DFT-PBEsol gives TaGe$_{2}$Sb [No. 160] (+3% biaxial strain in the (0001) plane, other dimensions held) a computed E$_{g}$ of 0.0 eV.
PBE+rVV10L predicts that ordered Sn$_{0.5}$Ge$_{0.5}$Te [No. 26] has a computed E$_{g}$ of 0.3 eV.
hybrid DFT (HSE06) predicts that a two-dimensional structure of tin selenide (SnSe$_{2}$) (on the lattice of PtSe2) has a computed E$_{g}$ of 1.3 eV.
PBEsol+U gives bismuth scandium aluminum oxide (Bi$_{2}$ScAlO$_{6}$) [No. 123] (at 8 GPa) a computed E$_{g}$ of 0.9 eV.
DFT-PBE gives Mn2CoFeGe2 [P-6m2] a computed E$_{g}$ of 0.0 eV.
HSE06@PBE predicts that a two-dimensional structure of Bi$_{3}$SbSe$_{6}$ has a computed E$_{g}$ of 1.2 eV.
DFT (LDA) predicts that GeSi$_{4}$C [No. 44] (+2% uniaxial strain along [001]) has a computed E$_{g}$ of 0.0 eV.
HSE06@PBE predicts that CsPbClI$_{2}$ [No. 47] has a computed E$_{g}$ of 3.1 eV.
DFT (LDA) predicts that CdTeO$_{4}$ [No. 216] (at 1.5 GPa) has a computed E$_{g}$ of 1.9 eV.
HSE06@PBE predicts that CsRbZrBr$_{3}$I$_{3}$ [No. 5] has a computed E$_{g}$ of 3.1 eV.
mBJ predicts that ordered Ge$_{0.375}$Si$_{0.625}$ [No. 8] has a computed E$_{g}$ of 1.0 eV.
GW (G₀W₀@PBEsol) gives anatase TiO$_{2}$ [No. 141] (+1% uniaxial strain along [110]) a computed E$_{g}$ of 3.6 eV. Experiment gives unstrained TiO2 (anatase, I41/amd) a band gap of 3.3 eV.
TPSS predicts that Ba2LiOsO6 [Fm-3m] (+1.5% biaxial strain in the (111) plane) has a computed E$_{g}$ of 0.0 eV.
GW (G₀W₀@PBE) gives BaSr2O3 [P-3m1] (-3% uniaxial strain along [0001], other dimensions held) a computed E$_{g}$ of 4.1 eV.
WC predicts that rock-salt PbTe (+1.5% uniaxial strain along [111]) has a computed E$_{g}$ of 0.6 eV. In experiments on unstrained PbTe (Fm-3m), the band gap is 0.31 eV (direct).
rev-vdW-DF2 predicts that SnMgS2 [P-6m2] has a computed E$_{g}$ of 0.5 eV.
DFT (r2SCAN) predicts that Hf4Cr2BN [P-3m1] has a computed E$_{g}$ of 0.0 eV.
DFT-PBEsol predicts that TiSi$_{3}$O$_{8}$ [No. 65] has a computed E$_{g}$ of 1.7 eV.
PBE0 gives rock-salt KF (+1.2% biaxial strain in the (111) plane) a computed E$_{g}$ of 8.7 eV. In the lab, unstrained KF (Fm-3m) shows a band gap of 10.8 eV.
DFT (r2SCAN) predicts that silver lanthanum tantalum oxide (AgLaTa$_{2}$O$_{7}$) [No. 123] has a computed E$_{g}$ of 2.1 eV.
DFT-PBEsol predicts that NbAl$_{2}$ intermetallic [No. 139] (at 6 GPa) has a computed E$_{g}$ of 0.0 eV.
rev-vdW-DF2 predicts that W2MoGe3Si3 [Cm] has a computed E$_{g}$ of 0.0 eV.
B3PW91 gives ordered Sn$_{0.25}$Ge$_{0.75}$ [No. 187] (+1% biaxial strain in the (0001) plane) (remark: doubtful) a computed E$_{g}$ of 0.4 eV.
DFT-PBE predicts that a two-dimensional structure of VPBr (+2% biaxial strain in its plane) has a computed E$_{g}$ of 0.0 eV.
HSE06@PBE gives MgPbSSe [No. 156] (on the lattice of MgCdSSe) a computed E$_{g}$ of 1.0 eV.
GW (G₀W₀@PBE) gives CaMgAsI [No. 25] (+1.5% biaxial strain in the (001) plane) a computed E$_{g}$ of 2.0 eV.
HSE06@PBE predicts that orthorhombic ZnGeN2 [Pna21] has a computed E$_{g}$ of 3.0 eV. In the lab, it shows a band gap of 3.2 eV.
DFT-PBEsol gives cubic perovskite CsSnF$_{3}$ a computed E$_{g}$ of 1.3 eV.
hybrid DFT (HSE06) predicts that Janus SnSSe [No. 156] (-0.5% biaxial strain in the (0001) plane) has a computed E$_{g}$ of 1.4 eV. As measured, SnSSe (alloy, P-3m1) has a band gap of 1.59 eV (nanostructure, diffuse reflectance).
r2SCAN+rVV10 predicts that tantalum arsenide (TaAs$_{2}$) [No. 139] (on the lattice of WAs2) (remark: doubtful: it relaxed to a cell whose proportions differ from the given one's by over 8%) has a computed E$_{g}$ of 0.0 eV.
WC predicts that indium lithium oxide (In$_{3}$Li$_{5}$O$_{4}$) [No. 12] has a computed E$_{g}$ of 0.0 eV.
hybrid DFT (HSE06) predicts that Pb2HfTiO6 [Pmm2] (-0.5% biaxial strain in the (001) plane) has a computed E$_{g}$ of 3.6 eV.